First-principles data

Within HSE06, a neutral N vacancy defect (site 3 of 6) in Sc2GaAl3N6 [P3m1, trigonal] (48-atom cell) is found to have a computed widest gap in the density of states around EF of 1.434 eV and a computed highest occupied to lowest unoccupied eigenvalue gap of 0.000 eV.
A neutral Ge-on-Te antisite (site 2 of 3) in Ge4SeTe3 [Cm, monoclinic] (32-atom cell) was studied in HSE06, where its computed widest gap in the density of states around EF equals 0.360 eV and its computed highest occupied to lowest unoccupied eigenvalue gap equals 0.000 eV.
Within HSE06, Mg2CdZn2Se5 [Imm2] is found to have a computed widest gap in the density of states around EF of 2.446 eV and a computed highest occupied to lowest unoccupied eigenvalue gap of 2.446 eV.
A neutral Sb-on-As antisite (site 5 of 5) in InAl5As5Sb [Cm, monoclinic] (36-atom cell) was studied in HSE06, where its computed widest gap in the density of states around EF equals 1.509 eV and its computed highest occupied to lowest unoccupied eigenvalue gap equals 1.509 eV.
A neutral Li interstitial in Cd2Zn4S5Se [Cm] (36-atom cell) was studied in HSE06, where its computed widest gap in the density of states around EF equals 2.095 eV and its computed highest occupied to lowest unoccupied eigenvalue gap equals 0.000 eV.
The neutral B self-interstitial in Al2BAs3 [Imm2, orthorhombic] (30-atom cell) was studied in r²SCAN+D3(BJ), where its computed widest gap in the density of states around EF equals 0.810 eV and its computed highest occupied to lowest unoccupied eigenvalue gap equals 0.000 eV.
A neutral In vacancy defect (next to 1 In, 2 S and 1 Se) in In3GaSeS3 [Pm, monoclinic] (32-atom cell) was studied in r2SCAN (remark: doubtful), where its computed widest gap in the density of states around EF equals 0.528 eV.
Within N12-SX, Si incorporated on the P sublattice in FePS [P21/c, monoclinic] (25% Si) is found to have a computed widest gap in the density of states around EF of 0.524 eV, a computed highest occupied to lowest unoccupied eigenvalue gap of 0.524 eV, a net μ_spin per cell of 1 Bohr magnetons and a highest spin magnetic moment among all atomic sites of 1.207 Bohr magnetons. As measured, undoped FePS (arsenopyrite type, P21/c) has a band gap of 0.25 eV (ceramic, thermal gap, from resistivity above 500 K, resistivity vs temperature).
A neutral As-on-In antisite (site 2 of 2) in In2Al5As7 [Cm, monoclinic] (42-atom cell) was studied in HSE06, where its computed widest gap in the density of states around EF equals 1.112 eV and its computed highest occupied to lowest unoccupied eigenvalue gap equals 1.112 eV.
Ba2LaRuO6 [R-3, rhombohedral] was studied in BEEF-vdW (remark: not the ground state), where its computed widest gap in the density of states around EF equals 0.426 eV and its computed highest occupied to lowest unoccupied eigenvalue gap equals 0.426 eV.
Within AM05, HfGeO4 [I41/a, tetragonal] is found to have a computed widest gap in the density of states around EF of 4.282 eV and a computed highest occupied to lowest unoccupied eigenvalue gap of 4.282 eV.
Within DD-RSH-CAM, K3InCl6 [R-3] is found to have a computed widest gap in the density of states around EF of 7.780 eV and a computed highest occupied to lowest unoccupied eigenvalue gap of 7.780 eV.
A neutral Ba vacancy defect (10-fold site) in NaBa2Ni3O6 [Fmmm, orthorhombic] (24-atom cell) was studied in HSE06 (remark: doubtful), where its computed widest gap in the density of states around EF equals 1.844 eV.
Within HSE06, a neutral interstitial F atom in GaB4P5 [Imm2, orthorhombic] (30-atom cell) is found to have a computed widest gap in the density of states around EF of 0.662 eV and a computed highest occupied to lowest unoccupied eigenvalue gap of 0.000 eV.
Ti incorporated on the Zr sublattice in cubic ZrV2O7 [Pa-3, cubic] (1 in 4) was studied in HSE06, where its computed widest gap in the density of states around EF equals 3.772 eV and its computed highest occupied to lowest unoccupied eigenvalue gap equals 3.772 eV. Measurements on undoped ZrV2O7 (Pa-3) find an optical gap of 2.05 eV (ceramic, 298 K, UV-vis absorption).
Within LDA, Ge substituting for Sn (site 1 of 3) in Sn5S8Se2 [P-3m1] (1 in 15) is found to have a computed widest gap in the density of states around EF of 0.528 eV and a computed highest occupied to lowest unoccupied eigenvalue gap of 0.528 eV. In the lab, undoped SnS1.6Se0.4 (alloy, P-3m1) shows an optical gap of 1.9 eV (300 K, piezoreflectance).